DFT results

compound; space group; case; experimental value; method; remark; volume [Å³/atom]
tetragonal AlRu2Ge; #123; -; -; LDA; -; 12.9
tetragonal Cu2MgO4; #88; -; -; r2SCAN; -; 9.6
monoclinic AlGaCaSe2S2; #4; -; -; PET-OMat-S (machine-learned potential); -; 25.1
monoclinic Mg3Sr2AsP7; #8; -; -; r2SCAN; -; 21.5
cubic MnW3; #225; -; -; SevenNet-l3i5 (machine-learned potential); -; 14.8
rhombohedral Al3PtY2; #166; -; -; BEEF-vdW; -; 19.5
tetragonal Hg4SnSe5; #82; -; -; r²SCAN+SOC; -; 30.8
rhombohedral TaLaCa2O6; #148; -; -; PBEsol; -; 14.2
fluorite cadmium(II) fluoride; #225; -0.75% axial strain in the [111] direction; unstrained CdF2 (Fm-3m): volume 13.03 Å³/atom (diffraction); PET-MAD-S 1.6 (machine-learned potential); -; 13.0
diamond cubic metallic lead; -; -; Pb (Fm-3m): volume 30.33 Å³/atom (diffraction); r2SCAN; -; 42.0
tetragonal AuH4WNS4; #82; -; -; HSE06+D3(BJ); -; 15.6
cubic calcium hexafluoroplumbate (CaPbF6); #225; external pressure of 2 GPa; -; SCAN+rVV10; -; 19.3
cubic TaGe; #198; -; -; PBEsol; -; 16.4
cubic antiperovskite AgMn3N; -; -; volume 12.99 Å³/atom (diffraction); MACE-MPA-0 (machine-learned potential); not the ground state; 12.4
Y3BiSe4F4; P3m1; -; -; r²SCAN+rVV10+SOC; -; 19.2
tetragonal CoTi4P; #97; -; -; r2SCAN; -; 14.5
anatase-type TaNO; -; -1.5% biaxial strain parallel to (001); unstrained TaNO (P21/c): volume 10.76 Å³/atom (diffraction); PBEsol; -; 12.9
cubic perovskite TlMgF3; -; external pressure of 2 GPa; -; LDA; -; 12.5
ceria (CeO2); Fm-3m; +1% biaxial strain in the (111) plane; unstrained CeO2 (Fm-3m): volume 13.19 Å³/atom (295 K, diffraction); r2SCAN; -; 13.5
L21 Co2TiGe; -; +2% biaxial strain parallel to (110); -; PBEsol; -; 12.3
PtN2O2; R-3m; at 3 GPa; -; rVV10; -; 12.8
orthorhombic Hf2PbCaO6; #44; -; -; SevenNet-0 (machine-learned potential); -; 13.6
orthorhombic SnGeSeTe; #26; -; -; rVV10; -; 29.7
monoclinic BiAg3S2Te2; #5; -; -; PBEsol; -; 28.0
tetragonal GaIn3Sb4; #121; -; -; PET-OMat-S (machine-learned potential); -; 34.8
tetragonal SnScMg2; #123; +1.2% biaxial strain parallel to (001); -; r2SCAN; -; 22.1
rhombohedral MnCr3Hf2; #166; -; -; MACE-MPA-0 (machine-learned potential); -; 15.0
monoclinic AlGaIn3P5; #8; -; -; r2SCAN; -; 23.5
rhombohedral RhAgS2; #166; -; -; PBEsol; -; 18.8
NiAgCu3; R3m; -; -; PBEsol; -; 12.3
CsSrBiBr6; P312; -; -; PET-OMAD-S (machine-learned potential); -; 43.5
tetragonal Au3CuAg4Sb4; #121; -; -; r2SCAN; -; 20.8